First-principles data

When fluorite-type nickel disilicide is calculated with rVV10, the volume per atom is 13.7 Å³ per atom. Measurements on it find a volume of 13.17 Å³/atom (diffraction).
We ran LAK on Sr2CuWO6 [I4/m] and found that its calculated bandgap is 0.62 eV.
When GaAlN2 [P3m1] is calculated with HSE06@PBE, the calculated Eg^dir is 3.721 eV.
When rock-salt lanthanum nitride [Fm-3m] is calculated with PET-OMat-S (machine-learned potential), the incompressibility is 118 GPa. In the lab, LaN (Fm-3m) shows a bulk modulus of 135.5 GPa (powder, high-pressure XRD).
We ran SevenNet-l3i5 (machine-learned potential) on CSi3 [Pm] (remark: without LO-TO splitting) and found that its highest-frequency Γ mode without LO–TO splitting is 977 cm^-1.
When KSr2AsI2 [P-6m2] is calculated with PBEsol, the C13 is 11.68 GPa, the C33 is 46.92 GPa, the C44 is 13.62 GPa, the Poisson's ratio νH in the Hill approximation is 0.264, the longitudinal wave speed cL in a polycrystal is 3.195 km/s and the transverse elastic wave velocity in the polycrystal is 1.810 km/s.
When ZnSO4 [Pnma] (-1.6% uniaxial strain along [010]) is calculated with PBEsol (remark: doubtful: the cell may not be fully relaxed), the unit cell dimension a is 8.652 Å, the c is 4.788 Å, the D_calc is 3.939 g/cm³ and the average strain perpendicular to the loading direction is 0.388 %. In experiments on ZnSO4 (Pnma), a = 8.604, b = 6.746, c = 4.774 Å (crystal structure refinement, on the paper's own axes). In experiments on unstrained ZnSO4 (orthorhombic, Pnma), the density is 3.8 g/cm³ (298 K).
We ran MACE-MPA-0 (machine-learned potential) on lanthanum platinum bismuthide (LaPtBi) [P-6m2] (at 2 GPa) and found that its volume per atom is 26.2 Å³ per atom.
When a two-dimensional crystal of antimony telluride (Sb2Te3) (+4% uniaxial strain in its plane, at right angles to a shortest lattice vector) is calculated with r2SCAN+D4, the harmonic mean of the directional hole effective masses is 0.297 mₑ.
When L12 Pd3Au [Pm-3m] is calculated with PBEsol (remark: doubtful), the average Fermi velocity is 2.557 10⁵ m/s.
When Ti5SnN6 [C2/m] (+4.5% biaxial strain in the (001) plane) is calculated with LDA, the D(E) averaged from about 0.4 eV below to about 0.4 eV above EF is 0.541 states/eV per atom.
When Al4P2AsSb [Pmm2] (+1.5% uniaxial strain along [001]) is calculated with PBEsol, the longest center-to-vertex distance in the Al coordination polyhedron is 2.623 Å and the average strain perpendicular to the loading direction is -0.490 %.
When MgZnHg6SeSTe6 [R3m] (-1.5% biaxial strain in the (0001) plane) is calculated with PET-OMat-S+D3(BJ) (machine-learned potential), the volume per atom is 31.1 Å³ per atom.
When Mg2MnP2O8 [P21/c] is calculated with r2SCAN, the max. atomic spin moment ms is 4.600 μ_B.
We ran PBEsol on Hf4PtSi3 [Pm] (+4.5% biaxial strain in the (001) plane, other dimensions held) and found that its D(E) averaged from about 0.2 eV below to about 0.2 eV above EF is 0.626 states/eV per atom.
When FeRuCo3Ni3 [P-4m2] (+2% uniaxial strain along [100]) is calculated with PBE, the c is 7.004 Å, the D_calc is 9.207 g/cm³, the average nearest-neighbour interatomic distance is 2.487 Å, the shortest center-to-vertex distance in the Ru coordination polyhedron is 2.518 Å, the longest center-to-vertex distance in the Ru coordination polyhedron is 2.569 Å and the average strain perpendicular to the loading direction is -0.688 %.